First-principles data

formula	symmetry	theory	remark	result	experiment
Cu2CeSi2	#139	revPBE+D3	-	cell length a 3.991 Å; cell parameter along the c axis 9.679 Å	a = 4.094, c = 9.93 Å (ThCr2Si2 type, 298 K)
bixbyite indium sesquioxide	-	r²SCAN	-	cell length a 10.159 Å	a = 10.118 Å (bcc cubic)
zinc aluminate spinel	-	HSE06+D3	-	cell length a 8.023 Å	a = 8.079 Å (polycrystal, powder X-ray diffraction)
Tl2SnS3	C2/m	HSE06+D3	-	cell length a 22.663 Å; unit cell dimension b 3.816 Å; cell parameter along the c axis 7.304 Å; interaxial angle β 95.33 degrees	-
Zn2Te3O8	#15	GGA-PBEsol	-	cell length a 12.590 Å; unit cell dimension b 5.206 Å; cell parameter along the c axis 11.708 Å; interaxial angle β 99.60 degrees	a = 12.681, b = 5.2, c = 11.786 Å (single crystal, single-crystal X-ray diffraction, on the paper's own axes)
TaPbSe2	#187	BLYP	-	cell length a 3.571 Å; cell parameter along the c axis 9.697 Å	a = 3.44, c = 9.35 Å (diffraction)
columbite-type calcium metaniobate	-	PBE+D3	-	cell length a 14.998 Å; unit cell dimension b 5.799 Å; cell parameter along the c axis 5.220 Å	a = 14.94, b = 5.73, c = 5.22 Å (single crystal, single-crystal X-ray photographs, on the paper's own axes)
Heusler GaVMn2	-	optB88-vdW	-	cell length a 5.800 Å	a = 6.095 Å (diffraction)
zinc gallium oxide spinel	-	revPBE+D3	-	cell length a 8.399 Å	a = 8.323 Å (spinel)
marcasite iron ditelluride	#58	revPBE+D3	-	cell length a 5.153 Å; unit cell dimension b 6.154 Å; cell parameter along the c axis 3.822 Å	a = 5.26 Å (ε, oP6, on the paper's own axes)
KSb5S8	#7	RPBE	it relaxed far from the starting structure	cell length a 8.798 Å; unit cell dimension b 21.895 Å; cell parameter along the c axis 14.771 Å; interaxial angle β 131.79 degrees	-
pyrochlore Ta2Sn2O7	-	SCAN	-	cell length a 10.607 Å	a = 10.475 Å (pyrochlore, powder)
Mg3SrSiN4	#88	vdW-DF3-opt2	-	cell length a 11.545 Å; cell parameter along the c axis 13.541 Å	a = 11.495, c = 13.512 Å (293 K, diffraction)
hcp terbium metal	#194	r2SCANh	-	cell length a 3.636 Å; cell parameter along the c axis 5.825 Å	a = 3.6, c = 5.67 Å (hcp (A3))
lithium fluoride (LiF)	#225	r²SCAN	-	cell length a 4.000 Å	a = 4.01 Å
cubic titanium(IV) bromide	-	r²SCAN	-	cell length a 11.478 Å	a = 11.25 Å (cubic, SnI4 type)